Compound & Space group & Case & Functional & Remark & Result & lab value \\
\hline
CsCl-type YAu & - & - & AM05 & - & density of states within about 0.2 eV of the Fermi level 0.606 states/eV per atom; mean Fermi velocity 6.049 10⁵ m/s; shear modulus (Hill average) 40.67 GPa; Young's modulus (Hill average) 108.0 GPa; elastic constant C11 151.0 GPa; elastic constant C12 80.62 GPa & - \\
RuIrSi4 & P4/mmm, tetragonal & +2% equibiaxial strain in (110) & DFT (PBEsol) & - & density of states within about 0.2 eV of the Fermi level 0.561 states/eV per atom & - \\
fcc Ir & - & - & PBE+SOC & - & density of states within about 0.2 eV of the Fermi level 0.955 states/eV per atom; mean Fermi velocity 7.124 10⁵ m/s & - \\
BaSnO2S & P4/mmm, tetragonal & - & DFT (PBEsol) & doubtful & density of states within about 0.2 eV of the Fermi level 0.125 states/eV per atom & - \\
Na3N & P6/mmm, hexagonal & sheared by +3.38% between the [0001] and [1-100] axes & PBE+D3(BJ) & doubtful: the cell isn't fully relaxed & density of states within about 0.2 eV of the Fermi level 0.088 states/eV per atom; energy relative to the unstrained cell 1.211 meV/atom; shear stress 0.312 GPa & - \\
TaC & P3m1, trigonal & - & DFT (PBEsol) & - & density of states within about 0.2 eV of the Fermi level 0.456 states/eV per atom & - \\
B2 TiAu & Pm-3m, cubic & - & PW91 & - & density of states within about 0.2 eV of the Fermi level 1.101 states/eV per atom; mean Fermi velocity 2.820 10⁵ m/s; spin polarisation near the Fermi level 27.26 %; shear modulus (Hill average) 23.25 GPa; largest spin moment on one atom 0.893 μB & TiAu (orthorhombic Pmma): ordered moment = 0.15 μB (for Ti, neutron diffraction) \\
B2 NiAl & Pm-3m & - & DFT-LDA & - & density of states within about 0.2 eV of the Fermi level 0.406 states/eV per atom; mean Fermi velocity 7.319 10⁵ m/s & - \\
Y2Ni2O3S3 & P-4m2, tetragonal & - & PBE+U & - & density of states within about 0.2 eV of the Fermi level 0.273 states/eV per atom & - \\
Ti2SC MAX phase & - & - & DFT (PBE) & - & density of states within about 0.2 eV of the Fermi level 0.251 states/eV per atom & - \\
NbN & Fm-3m, cubic & - & DFT (PBEsol) & - & density of states within about 0.2 eV of the Fermi level 0.473 states/eV per atom & - \\
IrNi3Si4 & Pm, monoclinic & - & optB86b-vdW & - & density of states within about 0.2 eV of the Fermi level 0.272 states/eV per atom & - \\
Nb3Mo3AgAl & Pmm2, orthorhombic & [010] axis strained by +2.4%, remaining dimensions unchanged & DFT (PBEsol) & - & density of states within about 0.2 eV of the Fermi level 1.078 states/eV per atom; energy relative to the unstrained cell 9.400 meV/atom; uniaxial stress, positive in tension 7.779 GPa & - \\
TiTaC2 & R-3m, rhombohedral & -1% [0001] uniaxial strain & DFT (PBE) & - & density of states within about 0.2 eV of the Fermi level 0.292 states/eV per atom; mean Fermi velocity 6.760 10⁵ m/s & - \\
SnReTe4 & P-6m2, hexagonal & - & rSCAN & - & density of states within about 0.2 eV of the Fermi level 0.654 states/eV per atom & - \\
CuFe & P-6m2, hexagonal & -1% equibiaxial strain in (10-10) & r2SCAN meta-GGA & - & density of states within about 0.2 eV of the Fermi level 0.560 states/eV per atom; mean Fermi velocity 4.620 10⁵ m/s; spin polarisation near the Fermi level -49.36 %; largest spin moment on one atom 2.827 μB; energy relative to the unstrained cell 2.169 meV/atom; mean in-plane stress, positive in tension -2.700 GPa & unstrained Fe0.5Cu0.5 (alloy, Fm-3m): ordered moment = 2.35 μB (for Fe, low-temperature saturation magnetization) \\
PbLaNi2S6 & Fm-3m, cubic & - & r2SCAN meta-GGA & - & density of states within about 0.2 eV of the Fermi level 0.581 states/eV per atom & - \\
NiPt & Imm2, orthorhombic & - & DFT (PBEsol) & - & density of states within about 0.2 eV of the Fermi level 1.586 states/eV per atom; spin polarisation near the Fermi level -46.04 %; largest spin moment on one atom 0.769 μB & Ni0.5Pt0.5 (alloy, Fm-3m): ordered moment = 0.28 μB (for Ni, magnetic diffuse neutron scattering) \\
EuSrO2 & P4/mmm, tetragonal & - & r2SCAN meta-GGA & - & density of states within about 0.2 eV of the Fermi level 0.294 states/eV per atom; mean Fermi velocity 1.184 10⁵ m/s; spin polarisation near the Fermi level 90.22 %; largest spin moment on one atom 6.684 μB & - \\
NbTi3Si2Ge2 & Pmmm & +1.5% uniaxial strain along [001] & DFT-LDA & - & density of states within about 0.2 eV of the Fermi level 0.625 states/eV per atom; energy relative to the unstrained cell 1.430 meV/atom; uniaxial stress, positive in tension 1.893 GPa & - \\
TiNbVN3 & P3m1 & - & PW91 & - & density of states within about 0.2 eV of the Fermi level 0.446 states/eV per atom & - \\
ZrTi3Si4 & Pm, monoclinic & - & DFT (PBE) & - & density of states within about 0.2 eV of the Fermi level 0.314 states/eV per atom & - \\
Co2NiSi6 & P-3m1 & -1% biaxial strain in the (0001) plane & r²SCAN+rVV10 & - & density of states within about 0.2 eV of the Fermi level 0.202 states/eV per atom & - \\
LiBiSe3 & R-3c, rhombohedral & - & DFT-LDA & - & density of states within about 0.2 eV of the Fermi level 0.609 states/eV per atom & - \\
HfZr2N3 & P-3m1, trigonal & -1% equibiaxial strain in (0001) & DFT (PBEsol) & - & density of states within about 0.2 eV of the Fermi level 0.296 states/eV per atom; energy relative to the unstrained cell 3.559 meV/atom; mean in-plane stress, positive in tension -4.902 GPa & - \\
Ni3N & P6_322, hexagonal & +1% equibiaxial strain in (0001) & DFT (PBE) & - & density of states within about 0.2 eV of the Fermi level 0.598 states/eV per atom; energy relative to the unstrained cell 1.507 meV/atom; mean in-plane stress, positive in tension 2.501 GPa & - \\
Ta2AsP & P-6m2, hexagonal & +1% [11-20] uniaxial strain & LDA (VWN) & - & density of states within about 0.2 eV of the Fermi level 0.166 states/eV per atom & - \\
theta-TaN & P-6m2, hexagonal & pressurized to 6 GPa & WC & - & density of states within about 0.2 eV of the Fermi level 0.035 states/eV per atom & - \\
W2CoNi & Pmmm & +2.25% biaxial strain in the (001) plane & revTPSS & - & density of states within about 0.2 eV of the Fermi level 0.765 states/eV per atom; mean Fermi velocity 3.591 10⁵ m/s & - \\
L10 NiFe & - & - & DFT (PBE) & - & density of states within about 0.2 eV of the Fermi level 0.636 states/eV per atom; mean Fermi velocity 4.658 10⁵ m/s; spin polarisation near the Fermi level -45.52 %; largest spin moment on one atom 2.630 μB & Fe0.5Ni0.5 (alloy, Fm-3m): ordered moment = 2.6 μB (for Fe, neutron diffraction and magnetometry) \\
NiCu2Al & Cmmm, orthorhombic & - & DFT (PBE) & - & density of states within about 0.2 eV of the Fermi level 0.515 states/eV per atom; mean Fermi velocity 4.721 10⁵ m/s & - \\
KLaHfRuO6 & F-43m, cubic & - & vdW-DF-cx & - & density of states within about 0.2 eV of the Fermi level 0.315 states/eV per atom; spin polarisation near the Fermi level -53.79 %; largest spin moment on one atom 1.218 μB & - \\